Simulation summary

tetragonal SrCu2SiS4 (I-42m, no. 121) | DFT (r2SCAN) (remark: doubtful) | electron effective mass: 0.51 m0
tetragonal LiLa2AuO2Te2 (P-4m2, no. 115), ε_biax = -0.75% in the (001) plane | r2SCAN+D3(BJ) | lowest optical phonon frequency at Γ (imaginary shown as negative): 35.51 1/cm | ε_∞ (isotropic average): 7.674 | orientationally averaged refractive index in the long-wavelength limit: 2.770
orthorhombic VCrW (Fmm2, no. 42) | hybrid DFT (HSE06) | density of states within about 0.4 eV of the Fermi energy: 0.406 states/eV per atom | maximum zone-centre vibrational frequency of the computational cell: 372.6 1/cm | mixing enthalpy with respect to I4/mmm V2W and I4/mmm Cr2W: -96.81 meV per atom
monoclinic CaInAlCl4F2 (C2, no. 5) | hybrid DFT (HSE06) | computed energy gap: 5.4 eV
monoclinic Hf2ZrSe5Te (Cm, no. 8) | rVV10 | incompressibility: 33 GPa
2H-copper(I) gallium oxide | DFT-PBEsol (remark: without LO-TO splitting) | ω_max(Γ): 750 1/cm; vs experiment: CuGaO2 (rhombohedral delafossite, R-3m): highest zone-centre phonon 729 cm⁻¹ (Raman spectroscopy)
tetragonal Ni2AuZn3 (P4/mmm, no. 123) | DFT-PBEsol (remark: without LO-TO splitting) | ω_max(Γ): 253 1/cm
orthorhombic SrAgSn (Imm2, no. 44) | SCAN (remark: doubtful: it includes the strain energy of another functional's geometry) | ΔH_f: -0.6 eV atom⁻¹
monoclinic AgAl5 (P2/m, no. 10) | WC | computed energy gap: 0.0 eV
rock-salt strontium monoxide (Fm-3m, no. 225), ε_biax = -1.2% in the (110) plane | DFT-PBEsol | static k value: 18; vs experiment: unstrained SrO (rocksalt, Fm-3m): static permittivity 13.1
rhombohedral In2Ga2S3Se (R3m, no. 160) | HSE06+D3(BJ) | c13: 14.62 GPa | c33: 49.03 GPa | c44: 12.87 GPa | ν (Hill average): 0.259
trigonal Mg2Hg2S3Se (P3m1, no. 156) | PET-OMat-S (machine-learned potential) | c44: 15.29 GPa | ν (Hill average): 0.345 | polycrystalline longitudinal sound velocity: 3.769 km s⁻¹ | transverse sound velocity v_t of the polycrystalline aggregate: 1.835 km s⁻¹ | Debye characteristic temperature from elastic data: 207.5 K
tetragonal RbLiCdSe2 (I-4m2, no. 119) | DFT-PBEsol | ε_∞ (isotropic average): 5.319 | orientationally averaged refractive index in the long-wavelength limit: 2.306 | birefringence n_∥ − n_⊥ relative to the optic axis: -0.135
ZrCuNi3Ga (R3m) | r2SCAN+rVV10 | density of states within about 0.4 eV of the Fermi energy: 0.679 states/eV per atom
orthorhombic Y3NbO7 (Cmcm, no. 63) | DFT-PBEsol | hole effective mass (harmonic mean over directions): 2.054 m0 | VRH shear modulus G: 87.47 GPa | Hill-averaged Young's modulus: 219.6 GPa | ν (Hill average): 0.255 | polycrystalline longitudinal sound velocity: 6.917 km s⁻¹; vs experiment: Y3NbO7 (Fm-3m): Young's modulus 236 GPa
monoclinic Ca4La3YZn4 (Cm, no. 8) | vdW-DF3-opt2 | density of states within about 0.4 eV of the Fermi energy: 1.028 states/eV per atom